DFT results

Task: estimate the PBEsol result for P1 Sc1 Se1 Zr1 (R3m).
Answer: elastic Debye temperature θD 415.6 K

Task: estimate the HSE06 result for Ni4 Pd1 S8 (F-43m).
Answer: theoretical band gap Eg 0.00 eV

Q: What does PET-OMat-S (machine-learned potential) give for Al4 Ni5 Sc1 (P4/mmm) (remark: without LO-TO splitting)?
A: The highest phonon wavenumber at q = 0 (without LO–TO splitting) is 357 cm-1.

Q: What does PBEsol give for Cs2BaSn2S4 (C2/m)?
A: The transverse wave speed cT in a polycrystalline solid is 1.431 km/s and the elastic Debye temperature θD is 149.8 K.

Task: estimate the HSE06 result for a (100)-oriented Pb2 S1 Se2 Sn1 surface (Imm2) (8.5 Å thin film).
Answer: theoretical direct gap Eg,dir 1.604 eV

Q: What does TM give for neutral interstitial Pt (Pt_i) in Pt4 Se10 Ti1 (P-3m1) (45 atoms per supercell, pure elements as reference) (remark: doubtful: it includes the strain energy of another functional's geometry)?
A: The E_form is 0.88 eV.

Task: estimate the PBEsol result for a (110)-oriented Se1 Te1 Zn2 surface (I-42d) (10.4 Å thin film).
Answer: ionization potential (IP) 5.40 eV

Task: estimate the HISS+SOC result for a 2D sheet of Bi2 F12 Zn1 (P-1) (1L).
Answer: theoretical band gap Eg 5.44 eV

Q: What does optPBE-vdW give for S8 V5 (C2/m)?
A: The highest spin moment of any atom is 1.631 Bohr magnetons.
Experiment gives it an ordered moment of 1.5 μB (for V, neutron diffraction).

Task: estimate the PBEsol result for Bi1 K4 S4 Sb3 Se4 (Cm).
Answer: average distance from Bi to its 6 nearest neighbors 2.870 Å and average distance from Sb to its 6 nearest neighbors 2.831 Å

Task: estimate the HSE06+D3(BJ) result for a Si substitutional on Ga (Si_Ga) in Ga1 I2 (C2/m) (1/8 substitution) (remark: doubtful).
Answer: substitutional energy 2.06 eV

Task: estimate the r2SCAN+SOC result for a (010)-oriented As1 Ga3 N1 Sb1 surface (Cm) (7.6 Å thin film).
Answer: ionization potential (IP) 5.14 eV

Q: What does r2SCAN+SOC give for Au4 Cu1 Mg2 Sn1 (R-3m) (remark: doubtful: it includes the strain energy of another functional's geometry)?
A: The formation energy is -0.32 eV/atom.

Q: What does mBEEF give for a (110)-oriented Ta2 W1 surface (Cmcm) (9.4 Å thin film) (remark: doubtful: it includes the strain energy of another functional's geometry)?
A: The specific surface energy is 3.21 J/m^2.

Task: estimate the PBEsol result for a neutral Y-site vacancy (V_Y) in Au1 Bi2 Y1 (C2/m) (32 atoms per supercell, pure elements as reference).
Answer: E_form 2.57 eV

Task: estimate the MACE-MPA-0 (machine-learned potential) result for a (100)-oriented Cd2 Hg2 Mg1 S5 surface (Imm2) (8.2 Å thin film).
Answer: specific surface energy 0.28 J/m^2

Task: estimate the PBEsol+U result for a Fe substitutional on Ti (Fe_Ti) in ilmenite-type MgTiO3 (1/8 substitution) (remark: doubtful: the run may have ended in a false, metastable or unconverged electronic or spin state).
Answer: M_tot per cell 2.002 Bohr magnetons and highest spin moment of any atom 1.980 Bohr magnetons

Q: What does r2SCAN+D3(BJ)-ATM give for the (010) surface of In4HgTe3 (P2/c) (8.7 Å film)?
A: The theoretical band gap Eg is 0.00 eV.

Task: estimate the HSE06 result for Bi10 O12 Se9 Sn2 (Amm2) (middle pair).
Answer: theoretical largest eigenvalue gap in the neighborhood of the Fermi level 1.093 eV and theoretical highest occupied to lowest unoccupied eigenvalue gap 1.093 eV

Q: What does HSEsol give for a 2D sheet of Ir1 Ni1 Se4 (C2/m) (2 ML)?
A: The theoretical band gap Eg is 0.00 eV.

Q: What does r2SCAN give for Ag3 Au1 Ca2 S8 Si2 (P2) (remark: doubtful: the cell and its end members may not have kept one structure)?
A: The enthalpy of mixing ΔH_mix from the I222 end members CaAu2SiS4 and CaAg2SiS4 is 5.152 meV atom⁻¹.

Task: estimate the HSEsol result for a (010)-oriented Cd2 Pb1 Se4 Zn1 surface (Cm) (4.2 Å thin film).
Answer: ionization potential (IP) 6.02 eV

Task: estimate the HISS result for Cd substituting for In in InSn (P-6m2) (1 in 18) (remark: doubtful).
Answer: density of states within about 0.4 eV of the Fermi energy 0.414 states/eV per atom

Task: estimate the r2SCAN result for a Ge substitutional on P (Ge_P) in Cd2 Cs1 P2 Rb1 (P-3m1) (1/8 substitution).
Answer: substitutional energy 1.56 eV

Q: What does HSE06 give for Ru2 Si2 Zr1 (I4/mmm)?
A: The density of states within about 0.2 eV of the Fermi energy is 0.255 states/eV per atom.

Q: What does r2SCAN give for a Ge substitutional on As (Ge_As) (site 5 of 6) in As3 Ga4 P1 (Pm) (1/12 substitution)?
A: The substitutional energy is 1.43 eV.

Q: What does PBEsol give for Li1 Na3 S4 (C222)?
A: The electron effective mass m* is 0.65 m₀.

Task: estimate the LDA result for a (100)-oriented Cd2 Hg1 S2 Se1 surface (Cmc21) (6.3 Å thin film) (remark: doubtful: it includes the strain energy of another functional's geometry).
Answer: specific surface energy 0.48 J/m^2

Q: What does r2SCAN+SOC give for a neutral Sb antisite on the Sn site (Sb_Sn) in Au2 Ba1 Sb1 Sn1 (I-4m2) (25 atoms per supercell, pure elements as reference) (remark: doubtful: it includes the strain energy of another functional's geometry)?
A: The E_form is 0.06 eV.

Q: What does v2-sregTM give for the (001) surface of TiPSe (Immm) (12.0 Å film)?
A: The density of states within about 0.2 eV of the Fermi energy is 0.442 states/eV per atom.

Q: What does LDA give for a neutral O vacancy (next to 1 As and 1 Mn) in H2MnAsO5 (C2/c) (36-atom cell) (remark: not the ground state)?
A: The theoretical highest occupied to lowest unoccupied eigenvalue gap is 0.427 eV.

Task: estimate the r2SCAN result for the (10-10) surface of Sc3RhAl3Si2 (P-62m) (17.1 Å film).
Answer: work function φ 3.46 eV